Computed values

When SnCuGe (F-43m) is calculated with PET-OMat-S (machine-learned potential), the lowest zone-center optical phonon frequency (negative if imaginary) is 106.4 1/cm.
When ordered Sc0.5Ga0.5N (Pmc21, no. 26) is calculated with vdW-DF-cx (remark: doubtful: it includes the strain energy of another functional's geometry), the ΔEf is -1.38 eV per atom.
When Zr2AuC (P63/mmc, no. 194) is calculated with r²SCAN, the ΔEf is -0.79 eV per atom.
When HfZrTa2Ge2 (I4mm, no. 107) (-0.5% [110] uniaxial strain) is calculated with HSE, the electronic DOS in a window of about ±0.2 eV centered on the Fermi energy is 0.328 states/eV per atom, the E(ε) − E(0) is 0.492 meV per atom and the σ (uniaxial, tension positive) is -1.710 GPa.
We ran HSE on CaAg2Ge2 (I4/mmm) (remark: doubtful: it includes the strain energy of another functional's geometry) and found that its ΔEf is -0.29 eV per atom.
We ran PET-OMAD-S (machine-learned potential) on NbTa2VC2 (Pm, no. 6) and found that its atomic volume is 12.9 A^3/atom.
We ran GGA-PBEsol on Hf3BN2 (Immm, no. 71) ((001) biaxial strain, ε∥ = -2.25%, ε⊥ = 0) and found that its lowest zone-center optical phonon frequency (negative if imaginary) is 138.5 1/cm.
We ran GGA-PBEsol on Cd2PbSe2S2 (Fmm2) and found that its ΔEf is -0.33 eV per atom.
When B5AlN4As2 (P3m1, no. 156) is calculated with PET-OMat-S (machine-learned potential) (remark: without LO-TO splitting), the highest phonon wavenumber at q = 0 (without LO–TO splitting) is 1039 1/cm.
When V3CrB2 (Fmm2, no. 42) is calculated with PET-OMat-S (machine-learned potential), the ω_max(Γ) of the simulation cell is 621.3 1/cm.
We ran GGA-PBEsol on Sc4GaAs5 (Imm2, no. 44) and found that its ΔEf is -0.68 eV per atom.
When Cs5K3S2Se2 (Cm, no. 8) (+1.2% [100] uniaxial strain) is calculated with DD-RSH-CAM, the theoretical smallest direct gap is 4.075 eV.
When Mg2HfS3O (Cm, no. 8) is calculated with r²SCAN, the hole effective mass (harmonic mean over directions) is 0.664 m_0.
We ran HSE on HfVN2 (P-6, no. 174) (lattice parameters set to NbVN2 values) and found that its electronic DOS in a window of about ±0.4 eV centered on the Fermi energy is 0.450 states/eV per atom.
When Cu2GeSSe2 (Cmc21, no. 36) (biaxially strained by +2.4% in the (010) plane) is calculated with MACE-MPA-0 (machine-learned potential), the lowest zone-center optical phonon frequency (negative if imaginary) is 48.33 1/cm.
We ran PET-OMAD-S+D3(BJ) (machine-learned potential) on ordered AlTe0.5Se0.5 (P-6m2, no. 187) and found that its atomic volume is 25.9 A^3/atom.
We ran optB88-vdW on PbHg2ZnS4 (I-42m, no. 121) and found that its hole effective mass (harmonic mean over directions) is 0.729 m_0.
When Ti2Cd (Fmmm) is calculated with r²SCAN, the lattice constant a is 4.008 Å, the cell length b is 4.031 Å, the c lattice constant is 13.49 Å, the ρ is 6.342 g/cm³, the average nearest-neighbor distance is 2.818 Å and the average distance between Cd and its 12 nearest neighbours is 3.030 Å.
When ordered In0.5Ga0.5N (I-42d, no. 122) (biaxially strained by -0.5% in the (001) plane) is calculated with HSE, the theoretical smallest direct gap is 1.552 eV. Measurements on In0.5Ga0.5N (alloy, wurtzite, P63mc) find a band gap of 1.75 eV (film, 295 K, optical absorption).
When In5GaP5Sb (Pmm2, no. 25) is calculated with GGA-PBEsol, the ΔEf is -0.18 eV per atom.
When Pd2Si (R-3m, no. 166) is calculated with rSCAN, the atomic volume is 14.9 A^3/atom. Measurements on Pd2Si (P-62m) find a volume of 13.94 Å³/atom (diffraction).
We ran HSE on CsKIn2Pb2 (P4mm, no. 99) (under +2.25% shear between [100] and [001]) and found that its E(ε) − E(0) is 0.197 meV per atom and its τ_shear is 0.102 GPa.
When Al3Ga2Sb2As3 (Cm, no. 8) (biaxially strained by +1% in the (001) plane) is calculated with r²SCAN (remark: without LO-TO splitting), the highest phonon wavenumber at q = 0 (without LO–TO splitting) is 349 1/cm.
We ran HSE on ordered ZnI0.5Br1.5 (P-4m2, no. 115) (remark: doubtful: it includes the strain energy of another functional's geometry) and found that its ΔEf is -0.37 eV per atom.
We ran HSE on LiNbSO6 (R3, no. 146) and found that its theoretical smallest direct gap is 4.181 eV.
We ran r²SCAN+rVV10 on Cd2TiO4 (C2/m) and found that its atomic volume is 11.8 A^3/atom.
When Ba3Sb2O8 (R-3m, no. 166) is calculated with HSE (remark: without LO-TO splitting), the highest phonon wavenumber at q = 0 (without LO–TO splitting) is 792 1/cm.
We ran LDA on LaAuO (P4/nmm, no. 129) and found that its lowest zone-center optical phonon frequency (negative if imaginary) is 49.87 1/cm.
We ran r²SCAN on Pt2AgAu (P2/m, no. 10) ((001) biaxial strain, ε∥ = +2%, ε⊥ = 0) and found that its lowest zone-center optical phonon frequency (negative if imaginary) is 64.20 1/cm.
When CuHg2As2O8 (P-1, no. 2) is calculated with B3LYP, the magnetic moment is 0.08 μB per atom.
We ran HISS on NiAs-type TiS (biaxially strained by -2.4% in the (10-10) plane) (remark: without LO-TO splitting) and found that its highest phonon wavenumber at q = 0 (without LO–TO splitting) is 381 1/cm.
We ran r²SCAN-L on Ta4GeC2P (P-6m2, no. 187) and found that its ΔEf is -0.65 eV per atom.